* CoPdGe2 (Pmn21): DFT-LDA mean atomic volume 14.0 Å³ per atom
* L11 NiCu, ε_[1-100] = -2.4%, uniaxial: PET-MAD-S 1.6 (machine-learned potential) mean atomic volume 10.7 Å³ per atom
* CuPt-ordered InGaP2 (R3m): DFT (PBE) mean atomic volume 23.6 Å³ per atom
* LiAgF₂ (R-3m): DFT (PBEsol) mean atomic volume 11.7 Å³ per atom
* HfTiN₂ (P4/mmm): PET-OMat-S (machine-learned potential) mean atomic volume 10.8 Å³ per atom
* LaYAl₂O₆ (R32), +0.5% isotropic strain within the (0001) plane: MACE-MPA-0 (machine-learned potential) mean atomic volume 10.9 Å³ per atom
* ZrTiVN (P-6m2): DFT (r2SCAN) mean atomic volume 14.3 Å³ per atom
* ZrTiO₄ (P-4m2): rigid-ion Morse (force field) mean atomic volume 11.3 Å³ per atom
* LiZn (R-3m), under 6 GPa pressure: DFT (PBEsol) mean atomic volume 12.9 Å³ per atom [measured: LiZn (Fd-3m) at ambient pressure: volume = 15.14 Å³/atom (diffraction)]
* InN (P-6m2): TPSS mean atomic volume 13.3 Å³ per atom [measured: InN (P63mc): volume = 15.39 Å³/atom (diffraction)]
* PdNi₇Si₈ (Cm), -1% isotropic strain within the (001) plane: DFT (PBEsol) mean atomic volume 12.1 Å³ per atom
* Sn₂SSe (P4/mmm): PET-OMat-S (machine-learned potential) mean atomic volume 26.4 Å³ per atom
* Cd₄SSeTe₂ (P3m1), ε_[0001] = -2%, uniaxial: MACE-MPA-0 (machine-learned potential) mean atomic volume 32.2 Å³ per atom
* CaIn₂Si₂ (P4mm), +2% isotropic strain within the (001) plane: DFT (PBEsol) mean atomic volume 27.8 Å³ per atom
* KScNb₂O₆ (P4/mmm): DFT (PBEsol) mean atomic volume 12.5 Å³ per atom
* InAl (R-3m): DFT (PBE) mean atomic volume 22.4 Å³ per atom
* Nb₃Te₄ (P6₃/m), +0.5% isotropic strain within the (0001) plane: SevenNet-l3i5 (machine-learned potential) mean atomic volume 26.6 Å³ per atom [measured: unstrained Nb3Te4 (P63/m): volume = 25.69 Å³/atom (diffraction)]
* AgInSn (Cm), +2% isotropic strain within the (010) plane: DFT (PBE) mean atomic volume 24.1 Å³ per atom
* AgPb₃ (I4/mmm), -0.75% isotropic strain within the (100) plane: EAM (force field) mean atomic volume 26.7 Å³ per atom
* CdMg₃O₄ (Amm2): DFT (PBEsol) mean atomic volume 13.5 Å³ per atom
* SiO₂ (C2/m): DFT (PBEsol) mean atomic volume 9.1 Å³ per atom [measured: SiO2 (P3221): volume = 12.56 Å³/atom (298 K, diffraction)]
* La₂AlAs₃ (P-6m2), under 1 GPa pressure: DFT (PBEsol) mean atomic volume 25.0 Å³ per atom
* Mg2Cd2Se3Te (Cm), +1.2% biaxial strain in the (001) plane: PBE+D3(BJ) mean atomic volume 28.8 Å³ per atom
* Cd₂SbBr (P3m1): DFT-LDA mean atomic volume 32.6 Å³ per atom
* cubic PbVO3 (Pm-3m): DFT (PBE) mean atomic volume 11.9 Å³ per atom [measured: PbVO3 (P4mm): volume = 13.49 Å³/atom (293 K, diffraction)]
* Cs₂Ge₂Cl₃Br₃ (P-4m2), under 1 GPa pressure: DFT (PBE) mean atomic volume 31.8 Å³ per atom
* YAl₄BN₆ (P3m1), under 12 GPa pressure: PET-OMat-S (machine-learned potential) mean atomic volume 10.4 Å³ per atom
* Ga₄Al₂P₃As₃ (P3m1), ε_[11-20] = -1%, uniaxial: GFN1-xTB (tight binding) mean atomic volume 22.5 Å³ per atom
* TaSi7C8 (R3m): DFT (PBE) mean atomic volume 11.0 Å³ per atom
* HfWN₂ (C2/m): PET-OMAD-S (machine-learned potential) mean atomic volume 10.8 Å³ per atom
* B4Si (R-3m): DFT (r2SCAN) mean atomic volume 9.3 Å³ per atom
* In₄O₄SSe (Pmmm), +2% isotropic strain within the (001) plane: PET-MAD-S 1.6 (machine-learned potential) mean atomic volume 17.8 Å³ per atom